Formula & Symmetry & Method & ΔH$_{f}$ [eV per atom] & observed \\
\hline
rhombohedral Pd$_{9}$B & #148 & DFT (r2SCAN) & -0.13 & - \\
tetragonal La$_{3}$Ni$_{4}$Si$_{4}$ & #139 & r²SCAN+rVV10 & -0.74 & - \\
monoclinic lanthanum sulfide bromide & #14 & DFT (r2SCAN) & -2.45 & - \\
KLaTi2O6 & Cmcm & DFT (r2SCAN) & -3.31 & - \\
rhombohedral Rb$_{2}$Pb(SeO$_{3}$)$_{2}$ & #166 & DFT (r2SCAN) & -1.37 & - \\
orthorhombic Gd$_{3}$Y$_{2}$Pt$_{2}$Pb & #42 & DFT (r2SCAN) & -0.93 & - \\
hexagonal GdIrSn & #189 & DFT (r2SCAN) & -0.87 & - \\
trigonal MgAs$_{2}$O$_{6}$ & #162 & DFT-PBEsol & -1.70 & - \\
CsCuO & I4/mmm & r²SCAN+rVV10 & -1.09 & - \\
orthorhombic KSrYF$_{6}$ & #44 & DFT (r2SCAN) & -4.07 & - \\
tetragonal KRu$_{2}$P$_{2}$ & #139 & r²SCAN+rVV10 & -0.71 & - \\
Ba3AlSnF5 & R3m & DFT (r2SCAN) & -3.20 & - \\
zinc-blende BeS & F-43m & DFT (r2SCAN) & -1.22 & formation enthalpy = -233 kJ/mol (298 K, thermochemical tables) \\
NdNiAl & Pnma & DFT-PBEsol & -0.50 & - \\
trigonal Ho$_{2}$O$_{2}$Se & #164 & DFT (r2SCAN) & -3.46 & - \\
Pt11Bi & C2/m & r²SCAN+rVV10 & 0.02 & - \\